Calculated properties

We ran r2SCAN+rVV10 on monoclinic KSbP2Se6 [P21, monoclinic] and found that its shear modulus is 9.7 GPa, its Young's modulus is 24.8 GPa, its Poisson ratio is 0.28, its density is 4.21 g/cm³, its hydrostatic bulk modulus is 18.3 GPa and its universal anisotropy index is 1.4.
When triclinic C16H15Br3S2 [P-1, triclinic] is calculated with r2SCAN+rVV10 shifted to the HSE06 gap, the refractive index at 589 nm (at 25° from a) is 1.62, the refractive index at 589 nm (at 24° from b) is 2.02 and the refractive index at 589 nm (at 46° from c) is 2.25.
We ran r²SCAN on orthorhombic PbSbO2Br [Cmcm, orthorhombic] and found that its calculated band gap is 2.37 eV. As measured, PbSbO2Br (alloy, I4/mmm) has a band gap of 2.67 eV (UV/Vis diffuse reflectance).
We ran r²SCAN on orthorhombic Cu11Ga3 [Amm2, orthorhombic] and found that its wavelength (dip in reflectance) is 410 nm and its reflectance (dip in reflectance) is 40 %.
We ran r²SCAN on Sc3Rh4Sb [R-3m] and found that its mean Bader basin volume (Sc) is 9.9 Å³, its mean Bader basin volume (Rh) is 20.7 Å³ and its mean Bader basin volume (Sb) is 19.8 Å³.
We ran r²SCAN on monoclinic HfPd5Pt6 [P2/m, monoclinic] and found that its reflectance (450 nm) is 60 %, its reflectance (550 nm) is 69 %, its reflectance (633 nm) is 70 % and its reflectance (650 nm) is 70 %.
When tetragonal Rb2MnCl5 [I4mm, tetragonal] is calculated with r2SCAN+U+rVV10, the electron density of states mass is 4.0 m_e, the effective density of conduction states at 300 K is 2e+20 per cm³, the distance to the next conduction band of its spin is 4.17 eV, the distance to the conduction bottom of the other spin is 2.42 eV, the hole mass is 2.1 m_e and the hole density of states mass is 1.4 m_e.
We ran r²SCAN on Cr2Pt6B [Fm-3m] and found that its states at the Fermi level per eV per atom of its element (Cr 3d) is 1.44, its states at the Fermi level per eV per atom of its element (Pt 5d) is 0.68 and its states at the Fermi level per eV per atom of its element (B 2p) is 0.068.
When Y4SiN3 [P63/mmc] is calculated with r²SCAN, the resistivity times mean free path along worst axis is 150 ×10⁻¹⁶ Ω m².
We ran r²SCAN on orthorhombic MoCrB [Pnma, orthorhombic] and found that its field gradient Vzz (Mo) is 2.67 ×10²¹ V/m², its field gradient's asymmetry (Mo) is 0.46, its quadrupole coupling size (Mo) is 1.42 MHz, its highest NQR line (Mo) is 0.411 MHz, its field gradient Vzz (Cr) is 2.07 ×10²¹ V/m² and its field gradient's asymmetry (Cr) is 0.30.
When tetragonal MnCo2PtN [P4/mmm, tetragonal] is calculated with r²SCAN, the unscreened plasma energy of free electrons is 3.75 eV, the least unscreened plasma energy over polarisations is 3.41 eV, the lowest plasmon is 21.55 eV, the sunlight absorbed by an opaque piece is 45 %, the daylight through a 10 nm film is 20 % and the width of hyperbolic range is 0.00 eV.
We ran r2SCAN+rVV10 on tetragonal BaRuAs [P4/nmm, tetragonal] and found that its states at the Fermi level is 0.62 per eV per atom.
We ran r²SCAN on orthorhombic Hf2TiNi4Si4 [Immm, orthorhombic] and found that its unscreened plasma energy of free electrons is 1.93 eV, its least unscreened plasma energy over polarisations is 1.29 eV, its lowest plasmon is 19.33 eV, its sunlight absorbed by an opaque piece is 47 %, its daylight through a 10 nm film is 25 % and its width of hyperbolic range is 0.00 eV.
When monoclinic TlUTe2Cl [P21/m, monoclinic] is calculated with r2SCAN+rVV10, the electron density of states mass is 4.3 m_e, the effective density of conduction states at 300 K is 2.3e+20 per cm³, the distance to the next conduction band of its spin is 0.16 eV, the hole mass is 1.3 m_e, the hole density of states mass is 3.8 m_e and the effective density of valence states at 300 K is 1.8e+20 per cm³.
When tetragonal La4ZnAl3 [P4/mmm, tetragonal] is calculated with r²SCAN, the volume is 27.4 Å³ per atom.
When AlSeI [Pca21] is calculated with r2SCAN+rVV10 shifted to the HSE06 gap, the refractive index at 589 nm (along a) is 2.20, the refractive index at 589 nm (along b) is 2.30 and the refractive index at 589 nm (along c) is 2.25.
When rhombohedral LiPmS2 [R-3m, rhombohedral] is calculated with r²SCAN, the mean electron effective mass is 0.47 electron masses.
We ran r²SCAN on ScTi4Pt5 [P4/mmm] and found that its sizes of spin moments (with spin-orbit coupling, Ti) is 0.61 μB.
When VTeSe [P-1] is calculated with r2SCAN+rVV10, the mean Bader basin volume (V) is 10.5 Å³, the mean Bader basin volume (Te) is 32.7 Å³ and the mean Bader basin volume (Se) is 27.3 Å³.
We ran r²SCAN on rhombohedral Fe3SnGe [R-3m, rhombohedral] and found that its site moments (Fe) is 2.57 μB, its site moments (Sn) is -0.08 μB and its site moments (Ge) is -0.16 μB.
When rhombohedral Ti3TaC2 [R-3m, rhombohedral] is calculated with r²SCAN, the mean Bader charge (Ti) is 1.26 e, the mean Bader charge (Ta) is 0.56 e and the mean Bader charge (C) is -2.16 e.
When tetragonal CaAgF4 [I4/mcm, tetragonal] is calculated with r²SCAN, the elastic constant (C11) is 119 GPa, the elastic constant (C12) is 55.8 GPa, the elastic constant (C13) is 58.0 GPa, the elastic constant (C33) is 150 GPa, the elastic constant (C44) is 34.6 GPa and the elastic constant (C66) is 35.2 GPa.
When trigonal KTl3(SeO3)2 [P-3m1, trigonal] is calculated with r²SCAN, the nearest neighbours (Se–O) is 1.70 Å, the nearest neighbours (K–O) is 2.61 Å and the nearest neighbours (Tl–O) is 2.89 Å.
When monoclinic Zr3CoNi [C2/m, monoclinic] is calculated with r²SCAN, the mean Bader charge (Zr) is 1.10 e, the mean Bader charge (Co) is -1.73 e and the mean Bader charge (Ni) is -1.56 e.